Simulation summary

- GeSiO4 (P-3m1), at 2 GPa: DFT-PBE lattice constant a 5.409 Å, c lattice constant 8.947 Å, mass per unit volume 2.413 g/cm^3, average nearest-neighbor distance 1.652 Å, shortest Si–X distance (X in the first shell) 1.611 Å, longest Si bond length in the first coordination shell 1.636 Å
- TiO2 (P42/nmc): SCAN volume 10 Å³ per atom [experiment: TiO2 (P42/mnm): volume = 10.41 Å³/atom (diffraction)]
- ZrS3 (P21/m), +2% biaxial strain in the (001) plane: DFT (LDA) E_strained − E_unstrained 7.527 meV/atom, average in-plane stress (tensile positive) 2.979 GPa
- ZrAg5Sn2 (Pmm2): DFT-PBEsol (remark: without LO-TO splitting) top zone-centre optical mode 191 cm-1
- MoReTe4 (P-6m2): vdW-DF-cx net magnetic moment μ 0.1 μB per atom
- ordered Ge0.25Si0.75O2 (Immm), -1.5% (010) biaxial strain: DFT-r2SCAN volume 8 Å³ per atom
- MnCoPdNi (Pmmm): DFT-PBE density of states N(E) averaged over approximately E_F ± 0.2 eV 1.100 states/eV per atom, mean Fermi speed 2.598 10⁵ m/s, spin polarization near the Fermi level -31.90 %, maximum spin magnetic moment on a single atom 3.278 μB
- Na2Te3 (Cmce): r²SCANh calculated minimum vertical band gap 1.227 eV
- GeSi3C3Sn (C2), +4.5% biaxial (001) strain at constant perpendicular cell length: DFT-PBEsol (remark: doubtful: the gap is so narrow that the bands may be inverted) harmonic average of the effective mass of holes over crystal directions 0.506 mₑ
- ZnAuAlO4 (R3m), at 16 GPa: DFT (LDA) density of states N(E) averaged over approximately E_F ± 0.2 eV 0.331 states/eV per atom
- BiScO3 (R3m): DFT-r2SCAN calculated energy band gap 3.3 eV
- germanium disulfide (Ibam), -2.4% (001) biaxial strain: rVV10 harmonic average of the effective mass of holes over crystal directions 1.415 mₑ, E_strained − E_unstrained 3.390 meV/atom, average in-plane stress (tensile positive) -0.946 GPa
- Bi2Mn2O3Se2 (I4/mmm): DFT-HSE06 (remark: not the ground state) maximum spin magnetic moment on a single atom 3.971 μB
- rutile manganese(II) fluoride: DFT-PBE B_0 87 GPa [experiment: bulk modulus = 87.99 GPa (rutile, 298 K, adiabatic, Hill average from single-crystal elastic constants, resonance)]
- tin carbide (P63mc): DFT-r2SCAN harmonic average of the effective mass of holes over crystal directions 0.221 mₑ
- zinc-blende Si0.5Ge0.5: DFT-r2SCAN (remark: doubtful: it includes the strain energy of another functional's geometry) ΔE relative to P3m1 -1.08 meV/atom
- CoNiZnSn (P4mm), -1.2% (001) biaxial strain: DFT-PBE lattice constant a 3.069 Å, c lattice constant 5.840 Å, mass per unit volume 9.107 g/cm^3, average nearest-neighbor distance 2.592 Å, shortest Zn–X distance (X in the first shell) 2.574 Å, longest Zn bond length in the first coordination shell 3.069 Å
- PbNbO3 (Pm-3m): DFT-PBE volume 14 Å³ per atom
- Mn5S8 (C2/m): DFT-PBE density of states N(E) averaged over approximately E_F ± 0.4 eV 0.450 states/eV per atom, spin polarization near the Fermi level 8.60 %, maximum spin magnetic moment on a single atom 3.603 μB
- GeZnO2 (P4/nmm): DFT (LDA) density of states N(E) averaged over approximately E_F ± 0.2 eV 0.144 states/eV per atom
- ThCr2Si2 (I4/mmm), +1% (001) biaxial strain: DFT-PBEsol lattice constant a 4.067 Å, c lattice constant 10.25 Å, mass per unit volume 7.682 g/cm^3, average nearest-neighbor distance 2.571 Å, shortest Th–X distance (X in the first shell) 3.127 Å, longest Th bond length in the first coordination shell 3.271 Å [experiment: unstrained ThCr2Si2 (ThCr2Si2 type, I4/mmm): a = 4.043, c = 10.577 Å (X-ray diffraction), density = 7.53 g/cm³ (X-ray density, X-ray diffraction)]
- SnSi2O6 (C222), +0.8% biaxial strain in the (001) plane: HSE06@PBE calculated energy band gap 5.2 eV
- TaRuS4 (P21/c), at 15 GPa: DFT (LDA) density of states N(E) averaged over approximately E_F ± 0.4 eV 0.457 states/eV per atom
- wurtzite MgO (P63mc), at 4.5 GPa: PBEsol+D3 volume 11 Å³ per atom [experiment: MgO (Fm-3m) at ambient pressure: volume = 9.35 Å³/atom (300 K, diffraction)]
- cubic Laves phase SrPd2, with the lattice vectors of SrRh2: DFT (LDA) calculated energy band gap 0.0 eV
- Mn3CuZn4 (Im-3m), -1% (111) biaxial strain: DFT-PBE density of states N(E) averaged over approximately E_F ± 0.4 eV 0.519 states/eV per atom, maximum spin magnetic moment on a single atom 3.209 μB, E_strained − E_unstrained 3.053 meV/atom
- theta-dinickel silicide (P63/mmc), at 5 GPa: DFT-PBEsol density of states N(E) averaged over approximately E_F ± 0.2 eV 0.543 states/eV per atom
- Cs2NbF6 (P-3m1): PET-MAD-S 1.6 (machine-learned potential) ΔH_f -3.2 eV atom⁻¹
- rock-salt silver chloride (Fm-3m), +1% (001) biaxial strain: r²SCAN+D3(BJ) volume 21 Å³ per atom [experiment: unstrained AgCl (Fm-3m): volume = 21.33 Å³/atom (diffraction)]
- Cu3S2Se (P-6m2): DFT-PBE volume 19 Å³ per atom
- ordered Ta0.5Nb0.5C (P-6m2): PET-OMat-S (machine-learned potential) ΔH_f -0.2 eV atom⁻¹
- wurtzite indium nitride (P63mc), +1.2% (0001) biaxial strain: PET-OMat-S (machine-learned potential) (remark: without LO-TO splitting) top zone-centre optical mode 529 cm-1 [experiment: InN (F-43m): highest zone-centre phonon = 457 cm⁻¹ (film, Raman scattering)]